crystal, symmetry, case, theory, remark, volume [A^3/atom], experiment
ordered Sb2Te2.75S0.25, "Pm, #6", -, PET-OMat-S+D3(BJ) (machine-learned potential), -, 31.2, -
Ru-Ir-Au compound RuIrAu2, "I-4m2, #119", -, HSE12s, -, 15.3, -
W-Pt-Pd compound W2PtPd3, "Pmm2, #25", -, r2SCAN+SOC, -, 14.9, -
CoFCl, "P21/m, #11", -, BEEF-vdW, -, 18.4, -
zinc telluride, "P6422, #181", -, Stillinger-Weber (force field), doubtful: it relaxed to a cell whose proportions differ from the given one's by over 8%, 26.8, ZnTe (F-43m): volume 28.22 Å³/atom (diffraction)
CrB-type yttrium monosilicide, "Cmcm, #63", uniaxial strain ε = +0.8% along [100], r2SCAN+D3(BJ)-ATM, -, 21.6, -
4H-silicon carbide, -, -, non-SCC DFTB (tight binding), -, 10.5, "SiC (24-layer polytype, R3m): volume 10.37 Å³/atom (diffraction)"
CoCuPt8, Cmmm, -, MACE-MPA-0 (machine-learned potential), -, 14.9, -
Au-Ag compound Au5Ag, "P-6m2, #187", -, PET-OMAD-S (machine-learned potential), -, 16.9, -
Zr2Ge (zirconium germanide), "P4/nmm, #129", -, HSE12s, -, 20.1, -
Co3Al2Si (cobalt aluminum silicide), "P4/mmm, #123", -, GGA-PBEsol, -, 11.0, -
β-copper mercury iodide, -, uniaxial strain ε = +1.5% along [001], GFN1-xTB (tight binding), -, 33.7, unstrained Cu2HgI4 (I-42m): volume 32.45 Å³/atom (diffraction)
Hf-Ti-W-Cu compound HfTiWCu, "Imm2, #44", -, PET-MAD-S 1.6 (machine-learned potential), -, 16.2, -
ScIn2AlN4 (scandium indium aluminum nitride), "P2/m, #10", -, MACE-MPA-0 (machine-learned potential), -, 11.5, -
SrHfN2 (strontium hafnium nitride), "P4/nmm, #129", -, r²SCAN, -, 16.6, -
Sn3Ge4C, "P3m1, #156", at 6 GPa, HSE, -, 22.2, -
Rb2GeF2Cl4, C2/m, -, r2SCAN0, -, 25.3, -
B20 ruthenium monosilicide, -, "(001) biaxial strain, ε = +0.75%", HSE, -, 12.9, -
SrSiO3, Pm-3m, at 10 GPa, AFQMC, -, 9.4, "SrSiO3 (C2/c) at ambient pressure: volume 14.92 Å³/atom (293 K, diffraction)"
Li3NbO4, I4/mmm, at 3 GPa, GGA-PBEsol, -, 8.6, "Li3NbO4 (C2/m) at ambient pressure: volume 9.48 Å³/atom (300 K, diffraction)"
Ca4N2ClI, "P-6m2, #187", at 8 GPa, HSE, -, 18.7, -
ordered PtS1.5Te0.5, "P3m1, #156", -, rVV10, -, 20.7, -
double perovskite MgLa2GeO6, -, uniaxial strain ε = +1% along [11-20], HSE, -, 11.7, -
In2Ga4PAs5, "Pmm2, #25", uniaxial strain ε = -2.4% along [001], HSE, -, 24.0, -
ZnTlAs3O6, R3, -, LDA, -, 16.4, -
zincblende gallium nitride, "F-43m, #216", "(001) biaxial strain, ε = -2.4%", GGA-PBEsol, -, 11.1, unstrained GaN (P63mc): volume 11.52 Å³/atom (diffraction)
W-Ru-Pt compound W2Ru3Pt3, "P-6m2, #187", -, MS2, -, 14.2, -
Y3Rh2Ag, P4/mmm, -1.5% biaxial strain in the (001) plane, GGA-PBEsol, -, 20.3, -
r-boron nitride, -, -, rev-vdW-DF2, -, 8.8, BN (F-43m): volume 5.91 Å³/atom (diffraction)
La-Au-Sn compound LaAuSn, "P63mc, #186", "(0001) biaxial strain, ε = -1%", vdW-DF, -, 27.9, -
Ga2AlPSb2, "P3m1, #156", "(10-10) biaxial strain, ε = -1%", HISS, -, 25.3, -
Ru2CuZn, P4mm, -, r2SCAN+rVV10, -, 12.9, -